optB86b-vdW gives Pd₂Si (P6̄2m) a formation enthalpy of -0.68 eV/atom. As measured, it has a formation enthalpy of -240 kJ/mol (298 K). rMS-RPBEl predicts that TaMoCN (Imm2) has a near-Fermi-level density of states (DOS, window half-width ≈ 0.2 eV) of 0.053 states/eV per atom. PBEsol predicts that Ni3Au3Ag2 (Fmm2) has a Hill-averaged shear modulus GH of 40.12 GPa, an E_VRH of 111.6 GPa, a maximum zone-centre phonon frequency ω_max of the modelled cell of 224.9 cm^-1, a Poisson's ratio (Hill) of 0.391, a polycrystalline longitudinal sound velocity of 3.989 km s⁻¹ and an isotropic aggregate VS of 1.691 km s⁻¹. HSE06+BSE gives Cl₄Cs₂Mg (I4/mmm) (on the lattice of Cs2CdCl4) a binding energy E_bind of the lowest momentum-direct exciton of 0.993 eV, an energy of the first bright exciton of 5.059 eV and a n(589 nm) with excitonic effects of 1.762. r2SCAN gives Mg3PdGa2Al3 (P-62m) (remark: doubtful: two programs disagree under PBEsol) a unit-cell parameter a of 6.784 angstrom and a cell length c of 4.003 angstrom. PBEsol gives PtGeTe (Pmn21) a polycrystalline longitudinal sound velocity of 4.300 km s⁻¹, an isotropic aggregate VS of 2.301 km s⁻¹ and a Debye temperature ΘD from the average sound velocity of 276.2 K. HSE06 gives As₄CdSi₂Zn (I4̄) (+1% biaxial strain in the (100) plane) a calculated direct band gap of 1.602 eV, a strain energy per atom of 1.587 meV/atom and a mean biaxial stress (tension positive) of 1.101 GPa. BEEF-vdW predicts that C₂H₃AuClN (P2₁/m) (remark: doubtful: it relaxed to a cell whose proportions differ from the given one's by over 8%) has a mean atomic volume of 17.1 Å^3/atom. PET-MAD-S 1.6+D3(BJ) (machine-learned potential) predicts that HfS₄Ti (P3̄m1) has a mean atomic volume of 20.7 Å^3/atom. HSE06 gives GeO₆SnTi₂ (Pm) (remark: doubtful: it includes the strain energy of another functional's geometry) a mixing enthalpy with respect to P21/m SnTiO₃ and P21/m GeTiO₃ of 5.170 meV/atom. PBEsol predicts that FePt2 (Immm) has a formation enthalpy of -0.17 eV/atom. r²SCAN+rVV10 predicts that B₄CrV (Pmmm) has a near-Fermi-level density of states (DOS, window half-width ≈ 0.4 eV) of 0.358 states/eV per atom, a DOS spin polarization near EF of 4.88 %, a highest spin magnetic moment among all atomic sites of 1.963 Bohr magnetons and a mixing enthalpy with respect to P6/mmm VB₂ and P6/mmm CrB₂ of 1.136 meV/atom. r2SCAN gives CCsNO (R3m) (remark: doubtful) a directionally averaged hole effective mass (harmonic mean) of 3.052 mₑ. r2SCAN predicts that CrHf₄N₄TiZr₂ (Imm2) has a formation enthalpy of -1.20 eV/atom. N12 predicts that BaO₃Ta (P4/mmm) has a near-Fermi-level density of states (DOS, window half-width ≈ 0.4 eV) of 0.239 states/eV per atom. r2SCAN gives Rb₂S₄SnSr (I4̄2m) (on the lattice of K2SrSnS4) a total (electronic + ionic) dielectric constant of 7.9. MACE-MPA-0 (machine-learned potential) predicts that EuIO₄P₂ (P4/mmm) has a mean atomic volume of 15.5 Å^3/atom. TPSS gives SnGe3 (R3m) (+1% biaxial strain in the (0001) plane) a near-Fermi-level density of states (DOS, window half-width ≈ 0.2 eV) of 0.063 states/eV per atom. WC gives LiCd2AlSe4 (I-4) (at 2 GPa) a calculated VBM–CBM gap of 1.69 eV. PBEsol gives AgGa₆La (P4/mmm) a formation enthalpy of -0.38 eV/atom. r²SCAN+SOC gives L12 CoPt₃ (+3.6% shear strain between [110] and [001]) (remark: doubtful: the cells may be in different spin or electronic states, so their differences needn't come from the stated change) a magnetic moment per atom of 0.75 μB per atom. In experiments on unstrained Co0.25Pt0.75 (Pm-3m), the saturation moment per atom is 0.61 μB. Stillinger-Weber (force field) predicts that CdHg3ZnS5 (R3m) (at 1.5 GPa) has a lowest zone-center optical phonon frequency (negative if imaginary) of 35.87 cm^-1. SevenNet-0 (machine-learned potential) predicts that Al₃Ga₂Hf (P4̄m2) has a mean atomic volume of 18.0 Å^3/atom. HSE06 gives MoTa₄ (R3̄m) (remark: without LO-TO splitting) a highest optical phonon frequency at Γ of 221 cm^-1.